Computed values

| formula | space group | case | functional | remark | result | measured |
|---|---|---|---|---|---|---|
| HgTe | P3221 | - | HSE06 | - | theoretical E$_g$^dir 1.19 eV | HgTe (F-43m): band gap 0.0 eV (300 K) |
| Ag1 Hf1 S2 Sc1 Se2 | P4$_1$22 | (110) facet, slab: large | the study of adsorption in HSE06 (starting from r2SCAN's structures) | - | adsorption energy E$_{ads}$ of NH$_3$ calculated with the HSE06 hybrid functional -1.15 eV | - |
| NbGe2 | Pnma | - | LDA | - | shear modulus G 92 GPa; E-modulus 230 GPa | - |
| Ni3Sn-type Sc$_3$In | - | - | r²SCAN | - | net magnetic moment μ 0.47 Bohr magnetons per atom | saturation moment per atom 0.05 μB |
| Ta2VB4 | Immm | (112) surface | r²SCAN | - | surface energy 2.87 J m-2 | - |
| Sr4Ca4Co5Fe3O24 | P1 | - | r²SCAN | - | mean atomic volume 10.8 Å³/atom | - |
| Ag2 Cd1 Ge1 S4 | I$\bar{4}$ | - | r2SCAN+rVV10 | - | B$_0$ 61 GPa | - |
| Nd5NSe4 | C2/m | (10-1) surface | PBEsol | - | surface energy 0.60 J m-2 | - |
| K2 O3 Sn2 | R32 | - | r2SCAN+rVV10 | - | mean atomic volume 20.7 Å³/atom | K2 O3 Sn2 (R-3m): volume 21.28 Å³/atom (diffraction) |
| RePt | R-3m | - | r²SCAN | - | shear modulus G 172 GPa; E-modulus 442 GPa | - |
| Ge1 O6 Ta2 | P$\bar{1}$ | - | r²SCAN | - | formation energy per atom -2.69 eV atom⁻¹ | - |
| B3 V1 | P6$_3$/mmc | (10$\bar{1}$2) facet | r²SCAN | - | vacuum work function 4.98 eV | - |
| Al1 Ir2 O6 | P2$_1$/c | - | r²SCAN | - | net magnetic moment μ 0.00 Bohr magnetons per atom | - |
| C54 TiGe$_2$ | - | compare: mixture | LDA | - | theoretical E$_g$ (LDA) 0.00 eV | band gap 0 eV (metallic, no gap) |
| Mg1 Pt6 V1 | Fm$\bar{3}$m | - | r²SCAN | - | crystallographic density D$_x$ 17.36 g/cm^3; energy above the lowest-energy combination of other phases 11 meV/atom; cohesive energy of the solid 5.66 eV atom⁻¹; density of states at the Fermi level 0.86 per eV per atom | - |
| Be1 Se1 Te1 Zn1 | R3m | (11$\bar{2}$0) facet | r2SCAN+rVV10 | - | valence band maximum below the vacuum level 5.73 eV | - |
| Mg1 O12 Pb4 Ti2 W1 | Pmm2 | - | r²SCAN | - | formation energy per atom -2.30 eV atom⁻¹ | - |
| Ca3WO6 | R3 | - | r2SCAN+U | - | mean atomic volume 13.3 Å³/atom | Ca3WO6 (P21/c): volume 12.91 Å³/atom (diffraction) |
| In1 Se1 | C2/c | without spin polarization | r2SCAN+rVV10 | - | crystallographic density D$_x$ 5.46 g/cm^3; cohesive energy of the solid 3.20 eV atom⁻¹ | In1 Se1 (phase not stated): density 5.55 g/cm³ |
| half-Heusler LiGaSn | - | - | r²SCAN | - | crystallographic density D$_x$ 4.97 g/cm^3; energy above the lowest-energy combination of other phases 65 meV/atom; cohesive energy of the solid 2.79 eV atom⁻¹; density of states at the Fermi level 0.03 per eV per atom | - |
| In2 Mg1 Te4 | P$\bar{4}$2c | - | r2SCAN+rVV10 | - | shear modulus G 14 GPa; E-modulus 36 GPa | - |
| Ac2 Ga1 N3 | C2/c | (010) facet | HSE06, as a correction to r2SCAN+rVV10 | about 1.3 eV more on a face of like energy | IP (HSE06, most stable facet) 2.48 eV; depth of the HSE06 conduction band minimum below the vacuum level -0.20 eV | - |
| CrGe2 | I4/mcm | - | PBEsol | - | mean atomic volume 14.3 Å³/atom | - |
| Cu12 Se24 Si6 Sn1 Sr5 | C2 | (010) facet | r²SCAN | - | surface energy 0.24 J m-2 | - |
| Cs1 Sc2 Sn1 Te2 | P$\bar{3}$m1 | (01$\bar{1}$2) facet | r²SCAN | - | vacuum work function 3.60 eV | - |
| Al1 Ga1 Ge1 P4 Zn1 | I$\bar{4}$ | silicon substituting for phosphorus (Si$_{\mathrm{P}}$) | r2SCAN+rVV10 | - | width of the acceptor-related luminescence band at room temperature 0.29 eV; HR factor of the defect 7.8 | - |
| Ge1 O6 Pa2 | P$\bar{1}$ | - | r2SCAN+rVV10 | - | crystallographic density D$_x$ 8.30 g/cm^3; energy above the lowest-energy combination of other phases 94 meV/atom; cohesive energy of the solid 7.12 eV atom⁻¹ | - |
| As1 Li1 Si1 Te1 | Pca2$_1$ | - | HSE06 | - | theoretical E$_g$^dir 2.31 eV; theoretical band gap with SOC 1.81 eV | - |
| Ni8GaAl | P4/mmm | - | r²SCAN | - | B$_0$ 205 GPa | - |
| ordered SiTe$_{1.5}$Se$_{0.5}$ | I$\bar{4}$ | - | r²SCAN | - | crystallographic density D$_x$ 2.19 g/cm^3; energy above the lowest-energy combination of other phases 36 meV/atom; cohesive energy of the solid 3.29 eV atom⁻¹ | - |
| O2 Rh1 | Pnma | (001) facet | r2SCAN+rVV10 | - | vacuum work function 6.60 eV | - |
| Ca1 Li2 Sn2 Te4 | R$\bar{3}$m | interstitial hydrogen atom (H$_{\mathrm{i}}$) | r2SCAN, against HSE06's band edges | - | donor ionization energy 1.13 eV; acceptor energy level E$_A$ measured from the top of the valence band 0.45 eV; ionisation energy of the defect's deepest level with respect to the closer band edge 0.45 eV; defect formation energy of the +1 hydrogen interstitial at the valence band edge with respect to gaseous H$_2$ 1.47 eV | - |